DFT results

DFT (r2SCAN) predicts that rhombohedral Hf15MoC16 [No. 166] has a bulk elastic modulus of 251 GPa.
DFT (r2SCAN) predicts that LaPt3P [P4/nmm] has a bulk elastic modulus of 163 GPa.
DFT (r2SCAN) gives B20 PtAl a bulk elastic modulus of 204 GPa.
DFT (r2SCAN) predicts that Re2Si3 [I4/mmm] has a bulk elastic modulus of 269 GPa.
DFT (r2SCAN) predicts that monoclinic RuRhIr2Pt2 [No. 10] has a bulk elastic modulus of 313 GPa.
DFT (r2SCAN) predicts that tetragonal Sc10Zr5Ru10Ag9Si [No. 79] has a bulk elastic modulus of 130 GPa.
DFT-PBEsol predicts that Cs2MgSnSe2S2 [P21212] has a bulk elastic modulus of 22 GPa.
r²SCAN+rVV10 gives trigonal CsHf2PTe2 [No. 164] a bulk elastic modulus of 61 GPa.
DFT (r2SCAN) predicts that CaCu3 [R-3m] has a bulk elastic modulus of 85 GPa.
DFT (r2SCAN) gives tetragonal Li2Mg30Zn8O39 [No. 115] a bulk elastic modulus of 160 GPa.
r²SCAN+U gives B-phase VO2 a bulk elastic modulus of 178 GPa. Experiment gives VO2 (C2/m) a bulk modulus of 129.1 GPa (nanostructure, X-ray diffraction in a diamond anvil cell).
DFT (r2SCAN) gives tetragonal LiBeSnPN4 [No. 82] a bulk elastic modulus of 165 GPa.
DFT (r2SCAN) predicts that RbV3W6Si18N36 [P-6m2] has a bulk elastic modulus of 78 GPa.
DFT-PBEsol gives Ba2ZnHfGeO3 [P4/nmm] a bulk elastic modulus of 96 GPa.
r²SCAN+rVV10 gives triclinic MgHg2Cd8ReS12 [No. 1] a bulk elastic modulus of 57 GPa.
DFT (r2SCAN) predicts that Bi3SbS6 [Pm] has a bulk elastic modulus of 27 GPa.
r²SCAN+rVV10 gives rhombohedral ZnBeTe2 [No. 160] a bulk elastic modulus of 56 GPa.
DFT (r2SCAN) predicts that monoclinic Co3Ni2Pt [No. 5] has a bulk elastic modulus of 225 GPa.
DFT (r2SCAN) predicts that monoclinic ordered Mg0.125Zn0.875O [No. 8] has a bulk elastic modulus of 147 GPa.
r²SCAN+rVV10 gives monoclinic ZnIn2SnN4 [No. 7] a bulk elastic modulus of 149 GPa.
r²SCAN+rVV10 predicts that rhombohedral Pt8Cu3Ag5 [No. 166] has a bulk elastic modulus of 204 GPa.
DFT (r2SCAN) predicts that hexagonal BaPt3Al2 [No. 191] has a bulk elastic modulus of 128 GPa.
DFT (r2SCAN) gives Na2TiGeO5 [P4/nmm] a bulk elastic modulus of 94 GPa.
DFT (r2SCAN) predicts that LiTl8YCu6F24 [Pm-3] has a bulk elastic modulus of 59 GPa.